SCAN predicts that ordered Ga0.25In0.75N in P3m1 has a calculated smallest direct gap of 0.219 eV.
HSE06@PBE gives WMoS2Se2 in P-6m2 (-3% biaxial strain in the (0001) plane) a calculated smallest direct gap of 1.986 eV. In the lab, WMoS2Se2 (alloy, P63/mmc) shows an optical gap of 1.74 eV (nanostructure, UV-Vis absorbance).
PBEsol0 predicts that MoSnS4 in P-6m2 (under biaxial strain of -2.4% in the (0001) plane) has a calculated smallest direct gap of 2.627 eV.
hybrid DFT (HSE06) predicts that In3PAs2 in P3m1 has a calculated smallest direct gap of 0.432 eV. In the lab, In3PAs2 (alloy, F-43m) shows a band gap of 0.7 eV (0 K, transmission edge and photoluminescence).
HSE06@PBE predicts that Ca5ZnO6 in P-6m2 (-1.5% biaxial strain in the (0001) plane) has a calculated smallest direct gap of 4.025 eV.
rev-vdW-DF2 predicts that ordered SnSe0.5Te0.5 in P21/m has a calculated smallest direct gap of 0.478 eV.
DFT (LDA) gives chalcopyrite CuBS2 (under biaxial strain of -2.4% in the (001) plane) a calculated smallest direct gap of 1.897 eV. As measured, CuBS2 (I-42d) has an optical gap of 3.61 eV (at an unstated temperature, by diffuse reflectance, on a powder).
PBE0@PBE gives ZnCdMg2O4 in Pm (under biaxial strain of +2% in the (001) plane) a calculated smallest direct gap of 3.479 eV.
r2SCAN+rVV10 gives ScSbSe2Te in R3m (+2.25% strain along the [1-100] axis, no transverse cell relaxation) a calculated smallest direct gap of 0.806 eV.
GW (G0W0 from PBE) predicts that PbF2 in Fm-3m has a calculated smallest direct gap of 6.521 eV. Measurements on PbF2 (Fm-3m) find a band gap of 5.0 eV (cubic).
DFT (LDA) gives w-BAs a calculated smallest direct gap of 2.312 eV. In experiments on BAs (zinc blende, F-43m), the smallest direct gap is 4.12 eV (300 K, spectroscopic ellipsometry).
DFT-PBEsol predicts that GaSb (remark: doubtful: the gap is so narrow that the bands may be crossed or inverted) has a calculated smallest direct gap of 0.063 eV. In the lab, it shows a band gap of 0.67 eV.
vdW-DF-C09 predicts that H2CdO2 in P-3m1 has a calculated smallest direct gap of 2.012 eV.
GW (G0W0 from PBE) predicts that cubic perovskite PbSnO3 in Pm-3m (at 2 GPa) has a calculated smallest direct gap of 4.090 eV. When PbSnO3 (Fd-3m) at ambient pressure is measured, the band gap is 2.8 eV (powder, UV-vis diffuse reflectance).
hybrid DFT (HSE06) gives ZrGe2SiO8 in Pmmm a calculated smallest direct gap of 2.899 eV.
DFT (r2SCAN) predicts that Li4GeS3O in Cmc21 has a calculated smallest direct gap of 2.447 eV.